Calculated properties

LDA gives NbMo2C (Cmcm) (on the lattice of NbV2C) a computed VBM–CBM gap of 0.00 eV.
RS-DDH gives α-MoTe2 (+2% uniaxial strain along [11-20]) a computed VBM–CBM gap of 1.00 eV. When unstrained MoTe2 (2H, P63/mmc) is measured, the band gap is 1.0 eV.
LDA predicts that Pd9InSb2 (P-3m1) (+2.25% shear strain between [0001] and [1-100]) has a computed VBM–CBM gap of 0.00 eV.
LDA+U gives Pb2ZnO2I2 (C2/m) a computed VBM–CBM gap of 2.20 eV.
LDA (VWN) predicts that HfZr2C3 (P3m1) (-1.6% biaxial strain in the (0001) plane) has a computed VBM–CBM gap of 0.35 eV.
r2SCAN50 predicts that Mg2ScNbO6 (R3) has a computed VBM–CBM gap of 8.86 eV.
HSE06 gives YGa2AlN4 (Pmm2) a computed VBM–CBM gap of 2.81 eV.
HSE06 gives NbAu2 (I4/mmm) a computed VBM–CBM gap of 0.00 eV.
PBE0 predicts that ZnIn2GeN4 (I-42m) has a computed VBM–CBM gap of 2.15 eV.
HSE06 gives ZrIn2 (Fddd) a computed VBM–CBM gap of 0.00 eV.
PBEsol predicts that ZrMoCN (P31m) has a computed VBM–CBM gap of 0.00 eV.
r2SCAN+D3(BJ) predicts that K4H2ClBr (P2/m) (at 4 GPa) has a computed VBM–CBM gap of 4.64 eV.
WC gives Li3Ga (Fm-3m) (-2.4% biaxial strain in the (110) plane) a computed VBM–CBM gap of 0.00 eV.
LDA predicts that BeO (P42/mnm) has a computed VBM–CBM gap of 7.43 eV. Experimentally, BeO (P63mc) has a band gap of 10.6 eV.
HISS+SOC predicts that WPtCu (P4/nmm) (+2% biaxial strain in the (110) plane) has a computed VBM–CBM gap of 0.00 eV.
PBEsol gives Pd2B (I4/mcm) a computed VBM–CBM gap of 0.00 eV.
HSE06 predicts that PbGe2Te3 (Cm) (+2% biaxial strain in the (001) plane, other dimensions held) has a computed VBM–CBM gap of 0.92 eV.
HISS predicts that Gd3Sc3TeO12 (R3) has a computed VBM–CBM gap of 6.19 eV.
r2SCAN predicts that WCr2 (Fd-3m) has a computed VBM–CBM gap of 0.00 eV.
PBEsol gives Zn5Se4Te (I-4m2) (+2% biaxial strain in the (100) plane) a computed VBM–CBM gap of 0.73 eV.
HSE06 gives BaSr3Bi2In2S10 (Cm) a computed VBM–CBM gap of 2.37 eV.
B3PW91 gives BaCaTe2 (R-3m) a computed VBM–CBM gap of 2.61 eV.
HSE06 gives Pb6CdSTe6 (R3m) (+0.75% biaxial strain in the (0001) plane) a computed VBM–CBM gap of 1.02 eV.
PBEsol gives CaPt3Si (I4mm) a computed VBM–CBM gap of 0.00 eV.